Computed values

Task: estimate the DFT (r2SCAN) result for rhombohedral LaSc(BO3)2 [R-3] (remark: without LO-TO splitting).
Answer: highest zone-center phonon 1242 cm⁻¹

Task: estimate the DFT (r2SCAN) result for a (100)-oriented orthorhombic RbGeON surface [Ima2].
Answer: surface energy 0.75 J/m²

Q: What does DFT (r2SCAN) give for cubic LuAgHg2 [Fm-3m]?
A: The formation energy is -0.31 eV per atom.

Task: estimate the HSE06+D3 result for triclinic C12As4N12BrF31 [P1].
Answer: calculated least direct gap 4.93 eV and density 2.51 g/cm³

Task: estimate the DFT (r2SCAN) result for tetragonal ordered Ba0.5Sr0.25Ca0.25Cl2 [I4/mmm].
Answer: calculated band gap 5.42 eV

Experimentally, ZnP2 (P41212) has a volume of 19.99 Å³/atom (diffraction).
Task: estimate the r2SCAN+rVV10 result for tetragonal zinc diphosphide.
Answer: volume 19.4 Å³ per atom

Q: What does DFT (r2SCAN) give for the (11-20) surface of Lu3As5O12 [R3] (remark: may be polar)?
A: The surface energy is 0.77 J/m².

Task: estimate the DFT (r2SCAN) result for Ti5Mo2Zn2C6 [P-3m1].
Answer: density 6.19 g/cm³, cohesive energy 6.23 eV/atom and states at Fermi level 0.284 per eV per atom

Q: What does r2SCAN+rVV10 give for Ca2Hg2N [R-3m]?
A: The shear modulus is 20 GPa and the Young's modulus is 52 GPa.

Task: estimate the DFT (r2SCAN) result for cubic In3TaS4 [I-43m].
Answer: magnetic moment 0.00 μB per atom

Q: What does DFT (r2SCAN) give for the (110) surface of LuHf2Pt3Sn2Bi [Cmc21]?
A: The surface energy is 1.32 J/m².

Q: What does r2SCAN+rVV10 give for a neutral Ag vacancy in Li2AgSb [Cmcm] (Ag-rich)?
A: The formation energy is 0.64 eV.

Task: estimate the DFT (r2SCAN) result for triclinic Bi11MnO11(SO3)6F [P1] (remark: the magnetic order is undecided).
Answer: magnetic moment 0.10 μB per atom

Q: What does DFT (r2SCAN) give for tetragonal Sr3Rh2 [P4/mbm]?
A: The formation energy is -0.10 eV per atom.

Q: What does hybrid DFT (HSE06) give for NaNiVO4 [Imma]?
A: The calculated least direct gap is 4.43 eV.

Q: What does DFT (r2SCAN) give for YPaAs2 [R-3m]?
A: The shear modulus is 56 GPa and the Young's modulus is 140 GPa.

Q: What does a learned potential, in random cells that it relaxed and DFT didn't give for Heusler Fe2TiAl (pair: Al Fe)?
A: The ordering energy by a learned potential, in cells that it relaxed and DFT didn't is 167 meV per atom.

Task: estimate the DFT (r2SCAN) result for orthorhombic Pt2GaSb [Pmmn].
Answer: bulk modulus 147 GPa

Q: What does DFT (r2SCAN) give for a (111)-oriented orthorhombic HfTaBC surface [Cmcm]?
A: The surface energy is 2.35 J/m².

Q: What does hybrid DFT (HSE06) give for tetragonal AgPN2 [I-42d]?
A: The calculated least direct gap is 4.16 eV.

Task: estimate the HSEsol result for monoclinic SrCaScGaO5 [Cm].
Answer: calculated band gap 4.50 eV

Q: What does DFT (r2SCAN) give for trigonal Hf9Hg5C8 [P-3m1]?
A: The formation energy is -0.82 eV per atom.

Task: estimate the DFT (r2SCAN) result for tetragonal Ni3In2Al2 [I4/mmm].
Answer: formation energy -0.36 eV per atom

Task: estimate the DFT (r2SCAN) result for GdSi62N [R3m].
Answer: density 2.47 g/cm³, energy above competing phases 80 meV/atom and cohesive energy 4.64 eV/atom

Q: What does r2SCAN+rVV10 give for tetragonal ordered In0.125Ga0.625Al0.25N [I-4m2]?
A: The magnetic moment is 0.00 μB per atom.

Q: What does hybrid DFT (HSE06) give for monoclinic Sr7MgBi4I4 [Pc]?
A: The calculated band gap with spin-orbit coupling is 1.19 eV.

Task: estimate the DFT (r2SCAN) result for rhombohedral CsCuTe [R-3].
Answer: magnetic moment 0.00 μB per atom

Task: estimate the hybrid DFT (HSE06) result for orthorhombic KZn6S6Cl [Pmn2_1].
Answer: calculated band gap 3.39 eV

Task: estimate the DFT (r2SCAN) result for a (110)-oriented copper molybdate-III surface [P-1].
Answer: surface energy 0.56 J/m²

Q: What does r2SCAN+D4 give for monoclinic TiNbSe4 [P2/m]?
A: The exfoliation energy is 18.5 meV/Å² and the exfoliation energy without the dispersion term is 6.2 meV/Å².

Experimentally, BaV2O5(SeO3) (Pnma) has a band gap of 2.13 eV (powder, UV-vis diffuse reflectance).
Q: What does hybrid DFT (HSE06) give for orthorhombic BaV2O5(SeO3) [Pnma]?
A: The calculated band gap is 3.25 eV.

Q: What does hybrid DFT (HSE06) give for monoclinic HfGe7O16 [P2]?
A: The calculated band gap is 5.52 eV.